| crystal | space group | case | method | remark | result | expt. |
|---|---|---|---|---|---|---|
| Tl3VSe4 | I-43m | +3% biaxial strain in the (111) plane | hybrid DFT (HSE06) | - | calculated band gap 2.3 eV | - |
| In1 Li2 | I4/mmm, no. 139 | - | DFT (r2SCAN) | - | volume per atom 18 Å^3/atom | - |
| Ni1 O4 W1 | P2/c, no. 13 | (100) in-plane biaxial strain of -1.5% | vdW-DF2 | not the ground state | volume per atom 11 Å^3/atom | unstrained Ni1 O4 W1 (P2/c): volume = 10.65 Å³/atom (diffraction) |
| high-pressure clinoenstatite (MgSiO$_3$) | - | (001) in-plane biaxial strain of -2.25% | hybrid DFT (HSE06) | - | lowest zone-center optical phonon frequency (negative if imaginary) 170.0 cm⁻¹ | - |
| Ca2 Ge1 O10 Si3 | P$\bar{1}$, no. 2 | - | rigid-ion Morse (force field) | - | transverse sound velocity v$_t$ of the polycrystalline aggregate 4.158 km s⁻¹; Debye temperature Θ$_D$ from the average sound velocity 626.9 K | - |
| Al2 As2 Bi1 Ga1 | I$\bar{4}$m2, no. 119 | - | M06 | - | calculated band gap 1.4 eV | - |
| As1 Ba4 Bi1 Pb2 Sb2 | Pm, no. 6 | using the Ba$_4$Hg$_2$BiAsSb$_2$ cell parameters | DFT (PBEsol) | - | lowest zone-center optical phonon frequency (negative if imaginary) 20.47 cm⁻¹ | - |
| Bi2 Pb1 S4 | R$\bar{3}$m, no. 166 | - | r²SCAN+rVV10+SOC | - | ΔE$_f$ -0.4 eV atom⁻¹ | - |